Calculated properties

DFT (LDA) gives indium monophosphide (under biaxial strain of +2.4% in the (110) plane, other dimensions fixed) a strain-induced change in total energy of 14.22 meV atom⁻¹ and an average in-plane normal stress (+ tensile, − compressive) of 3.654 GPa.

PET-OMat-S (machine-learned potential) predicts that Ta2WC3 (space group P-3m1) has a ΔH_f of -0.33 eV per atom.

DFT-r2SCAN gives Al1 N2 Sc1 (space group R3̄m) (remark: without LO-TO splitting) a maximum zone-center phonon frequency (no LO-TO splitting) of 702 cm^-1.

DFT-PBEsol predicts that S3 Si1 Zn1 (space group Cc) (-1.5% strain applied along the [001] axis) has a longest S bond length in the first coordination shell of 2.427 Å and a mean transverse normal strain of 0.506 %.

DFT-r2SCAN gives Ti2CoAl3 (space group P4mm) (at 7.5 GPa) a volume per atom of 13.8 Å³ per atom.

DFT-PBEsol gives Ga3 N6 Sc2 Y1 (space group P3m1) a volume per atom of 10.8 Å³ per atom.

rSCAN gives Ag1 Cu1 O1 (space group F4̄3m) (remark: doubtful) an electronic density of states near the Fermi level (within about 0.2 eV) of 0.625 states/eV per atom.

SevenNet-0 (machine-learned potential) gives In1 Pd1 (space group R3̄m) a ΔH_f of -0.43 eV per atom. Experiment gives In1 Pd1 (Pm-3m) a formation enthalpy of -122.8 kJ/mol (powder, 320 K, liquid-tin solution calorimetry).

DFT (LDA) gives Bi1 Cl8 Ta1 (space group P2) (remark: doubtful: it includes the strain energy of another functional's geometry) a ΔH_f of -1.35 eV per atom.

DFT-PBEsol predicts that Si6Ge5C (space group Cm) (+3.6% shear strain between [001] and [010]) has a theoretical band gap E_g of 0.00 eV.

PET-OMat-S (machine-learned potential) gives Sn3P4 (space group P63/m) a ΔH_f of 0.23 eV per atom.

DFT-PBE predicts that Hf5 Sc1 (space group P6̄2m) (at 2 gigapascals) has a volume per atom of 22.1 Å³ per atom.